First-principles data

With HSE06@PBE, we obtain for a (001)-oriented anosovite-type tantalum(V) nitride surface (slab thickness = 15.4 Å) a calculated band gap of 2.4 eV.

With PBE+D3(BJ), we obtain for a two-dimensional crystal of rhombohedral ZnSnTe2 (R3m, no. 160) (3-layer stack) a calculated band gap of 0.0 eV.

With DFT-HSE06, we obtain for rhombohedral SnPbSTe (R3m, no. 160) a calculated band gap of 0.3 eV.

Calculations on tetragonal CuZrSiP (P4/nmm, no. 129) with DFT-r2SCAN yield a calculated band gap of 0.0 eV.

Calculations on a sheet of InGaTe2 (P63mc) (2 layers) with HSE03 yield a calculated band gap of 1.2 eV.

With DFT-PBE, we obtain for the (10-10) surface of TaNb2N3 (P-62m) (8.9 Å film) a calculated band gap of 0.0 eV.

Calculations on a (11-20)-oriented rhombohedral Sn2GeSi surface (R3m, no. 160) (H-capped slab of thickness 6.4 Å) with HSEsol yield a calculated band gap of 1.8 eV.

Calculations on cubic Li3NaH4 (Pm-3m, no. 221) with PBEsol+D3(BJ) yield a calculated band gap of 3.3 eV.

With RPBE, we obtain for a (001)-oriented pyrite-type palladium diselenide surface (slab thickness = 9.4 Å) a calculated band gap of 0.0 eV. In experiments on bulk PdSe2 (layered pentagonal, Pbca), the band gap is 0.5 eV (optical transmission and reflection).

Calculations on Cd3Mg3S4Se2 (P3m1) with DFT (LDA) yield a calculated band gap of 1.5 eV.

With GLLB-SC, we obtain for ferruccite (sodium tetrafluoroborate) a calculated band gap of 14.6 eV.

Calculations on tetragonal aluminum arsenate (AlAsO4) (I-4, no. 82) with HSE06@PBE yield a calculated band gap of 6.3 eV.